Simulation summary

Mg2SnTe2Se2 [P2], at 6 GPa
functional: DFT-HSE06
computed smallest direct gap: 0.715 eV

SeTeZn2 [P3m1, no. 156], P = 1 GPa
functional: DFT-r2SCAN
computed smallest direct gap: 1.069 eV
experimental value: ZnSe0.5Te0.5 (alloy, F-43m) at ambient pressure: band gap 2.3 eV

Al4InP4Sb [R3m, no. 160], [11-20] axis strained uniaxially by +3%
functional: M08-HX
computed smallest direct gap: 3.502 eV

InS [R-3m]
functional: rev-vdW-DF2
computed smallest direct gap: 0.582 eV
experimental value: InS (orthorhombic, Pnnm): smallest direct gap 2.58 eV (single crystal, 10 K, optical absorption)

FH2K2Na [Cm, no. 8], (001) in-plane biaxial strain of +2.4%, no out-of-plane cell relaxation
functional: PBEsol+D3(BJ)
computed smallest direct gap: 3.205 eV

CdIn4P4Se [R3m, no. 160], +1.2% shear deformation between [1-100] and [11-20]
functional: r²SCAN+D3(BJ)-ATM
computed smallest direct gap: 0.883 eV

BFS [P21/m, no. 11]
functional: GW (G0W0@PBE)
computed smallest direct gap: 5.395 eV

Sr2Ca2Mg2P2BiSb [Cm]
functional: DFT-r2SCAN
computed smallest direct gap: 1.184 eV